DFT results

When CsAsO3 in P2_1/c, monoclinic is calculated with r²SCAN+rVV10, the volume is 19.7 Å3/atom.
We ran r²SCAN on Pd11Ag24I in Cm, monoclinic and found that its volume is 16.8 Å3/atom.
We ran r²SCAN on Ba4Hf3Nb4O15 in P4/mmm, tetragonal and found that its volume is 14.0 Å3/atom.
When Ta2NbAu4 in I4/mmm is calculated with r²SCAN, the volume is 17.6 Å3/atom.
We ran r²SCAN on Sc2Rh in I4/mmm, tetragonal and found that its volume is 19.4 Å3/atom.
We ran r²SCAN on Hg3Zn2Be5Te10 in C222 and found that its volume is 27.1 Å3/atom.
When Rh15(B6AsO18)(BO3)10 in R-3, rhombohedral is calculated with B3LYP, the volume is 9.3 Å3/atom.
We ran r²SCAN on TiAu12 in Im-3, cubic and found that its volume is 17.8 Å3/atom.
We ran r²SCAN on Ag2HfTeO6 in P-31c, trigonal and found that its volume is 13.8 Å3/atom.
When Cd31CmPTe23S8 in Cm, monoclinic is calculated with r²SCAN, the volume is 32.4 Å3/atom.
We ran r²SCAN on Ni14IrZn5N4 in P4/m, tetragonal and found that its volume is 10.6 Å3/atom.
We ran r²SCAN+rVV10 on WMoSe4 in P-6m2 and found that its volume is 20.7 Å3/atom.
When GdBe2Ge2 in I4/mmm, tetragonal is calculated with r²SCAN, the volume is 15.9 Å3/atom.
We ran r²SCAN on LaBe12Si in C2/m, monoclinic and found that its volume is 10.3 Å3/atom.
We ran r²SCAN on Sc2HfCo4Ge2Si2 in Immm, orthorhombic and found that its volume is 14.3 Å3/atom.
We ran r²SCAN on RbMn6Ge2 in P4/mmm, tetragonal and found that its volume is 20.9 Å3/atom.
We ran r²SCAN on Ba5Ta2O9(O2) in Cmcm, orthorhombic and found that its volume is 16.2 Å3/atom.
We ran r²SCAN+rVV10 on AlP (aluminum monophosphide) in Pbca, orthorhombic and found that its volume is 21.3 Å3/atom.
We ran r²SCAN+rVV10 on Rb2In2Te3Se in Fmm2, orthorhombic and found that its volume is 34.7 Å3/atom.
When Ti3H in R-3m, rhombohedral is calculated with r²SCAN, the volume is 13.6 Å3/atom.
We ran r²SCAN+U+rVV10 on Ni2SiO4 in Pnma and found that its volume is 10.1 Å3/atom. In experiments on it, the volume is 10.10 Å³/atom (298 K, diffraction).
We ran r²SCAN+rVV10 on MoTe2O7 in P2_1/c, monoclinic and found that its volume is 14.4 Å3/atom. When it is measured, the volume is 14.65 Å³/atom (diffraction).
We ran r²SCAN on TaVC2 in R-3m and found that its volume is 10.1 Å3/atom.
We ran r²SCAN on CeCmO4 in P4/nmm, tetragonal and found that its volume is 13.3 Å3/atom.